Calculated properties

Task: estimate the GW (G0W0 from PBE) result for LiBGeO4 in I-4 (under biaxial strain of +1% in the (110) plane, other dimensions fixed).
Answer: calculated minimum direct band gap 7.735 eV

Task: estimate the WC result for Pb2Mg2SSe3 in P4mm (at 3 gigapascals).
Answer: calculated minimum direct band gap 0.870 eV

Task: estimate the HSE06+D3 result for C3I3N3 in R-3c (at 1.5 GPa).
Answer: calculated minimum direct band gap 3.547 eV

Task: estimate the CAM-B3LYP result for YTa7O19 (yttrium heptatantalate) in P-6c2 (ε_biax = +1.5% in the (0001) plane).
Answer: calculated minimum direct band gap 7.871 eV

Q: What does HLE17 give for C5N4 in R3c (at 2 gigapascals)?
A: The calculated minimum direct band gap is 6.208 eV.

Measurements on SrHfO3 (Pnma) find a band gap of 6.1 eV (film, spectroscopic ellipsometry).
Task: estimate the SCAN+rVV10 result for tetragonal strontium hafnium oxide.
Answer: calculated minimum direct band gap 4.665 eV

Task: estimate the sX-LDA result for NbVO5 in P4/nmm.
Answer: calculated minimum direct band gap 2.959 eV

Task: estimate the HSE result for Ag6SO6 in R-3.
Answer: calculated minimum direct band gap 1.477 eV

Task: estimate the HSE result for BaScGeF in P4/nmm.
Answer: calculated minimum direct band gap 1.443 eV

Q: What does r²SCAN give for CsLiO2 in C2/c?
A: The calculated minimum direct band gap is 3.171 eV.

Q: What does DFT-LDA give for C2Cl3N in P21/c (at 1.5 GPa)?
A: The calculated minimum direct band gap is 4.080 eV.

Q: What does HSE give for Hg2Zn5S7 in I-4m2 (ε_biax = -3% in the (001) plane)?
A: The calculated minimum direct band gap is 1.669 eV, the directionally averaged hole effective mass (harmonic mean) is 0.476 m_0, the strain energy Es is 9.789 meV atom⁻¹ and the ⟨σ∥⟩ (tension positive) is -2.495 GPa.

Task: estimate the HSE result for LiRhSe2 in P-3m1 (at 4 GPa).
Answer: calculated minimum direct band gap 1.550 eV

Q: What does DFT-LDA give for CO2 (carbon dioxide) in Pbcn (remark: doubtful: the pseudopotential, basis or grid may have caused an error)?
A: The calculated minimum direct band gap is 7.538 eV.

Q: What does GW (G0W0 from HSE06) give for C3H5N9 in P-1 (-3% biaxial strain in the (001) plane)?
A: The calculated minimum direct band gap is 6.885 eV.

Task: estimate the HSE result for SrCa2Ga4O9 in R32 (constrained to the SrCa2In4O9 lattice).
Answer: calculated minimum direct band gap 2.614 eV

Q: What does HSE06+D3 give for In7GaSe5S3 in P3m1 (at 1.5 gigapascals)?
A: The calculated minimum direct band gap is 1.207 eV.

Task: estimate the SCAN0 result for K2BaSnI6 in R3.
Answer: calculated minimum direct band gap 4.516 eV

Task: estimate the DFT-LDA result for Hg2Be3Se3Te2 in Cm.
Answer: calculated minimum direct band gap 0.452 eV

Task: estimate the GGA-PBEsol result for Pb2Cd2SnSe5 in P-1 (at 2 gigapascals).
Answer: calculated minimum direct band gap 0.720 eV

Task: estimate the DD-r²SCANH result for C5H9NO3S in P1 (at 1.5 gigapascals).
Answer: calculated minimum direct band gap 7.551 eV

Q: What does HSE give for MgTiP2O8 in C2/m?
A: The calculated minimum direct band gap is 3.690 eV.

When unstrained Al2SiO5 (Pnma) is measured, the band gap is 9.1 eV (single crystal, XPS valence edge plus core-level electron energy loss onset).
Q: What does DFT-LDA give for Al2SiO5 in Cmcm (on the lattice of Al2TiO5)?
A: The calculated minimum direct band gap is 4.779 eV.

Task: estimate the HSE result for GaAl6NAs6 in Cm (-2.4% uniaxial strain parallel to [100]).
Answer: calculated minimum direct band gap 1.218 eV

Experimentally, ZrS3 (ZrSe3 type, P21/m) at ambient pressure has a smallest direct gap of 2.57 eV (single crystal, E perpendicular to b, optical absorption).
Task: estimate the TASK result for ZrS3 (zirconium trisulphide) in Cmcm (at 4.5 gigapascals).
Answer: calculated minimum direct band gap 1.383 eV

Task: estimate the DFT-LDA result for C4Cl4S3 in P-1 (ε_biax = -0.75% in the (001) plane).
Answer: calculated minimum direct band gap 1.772 eV

Q: What does HSE give for Cu4ScInAl2S4Se4 in C2 (-2% biaxial strain in the (100) plane)?
A: The calculated minimum direct band gap is 2.029 eV.

Task: estimate the HISS result for C18H16N2O4 in P-1 (at 3 gigapascals).
Answer: calculated minimum direct band gap 3.676 eV and directionally averaged hole effective mass (harmonic mean) 2.462 m_0

Task: estimate the HSE result for Ag3NbSe2Te2 in Fmm2.
Answer: calculated minimum direct band gap 1.407 eV

Task: estimate the HSE result for MgSnAs2O8 in C2/m.
Answer: calculated minimum direct band gap 3.709 eV

Task: estimate the HSE result for Ag2O3 (silver sesquioxide) in Fdd2 (ε_biax = -1% in the (100) plane).
Answer: calculated minimum direct band gap 1.934 eV

Q: What does r²SCAN+D3(BJ) give for Zr2Se3Te in C2/m (under uniaxial strain of +1.5% in the [010] direction, other dimensions fixed)?
A: The calculated minimum direct band gap is 0.384 eV.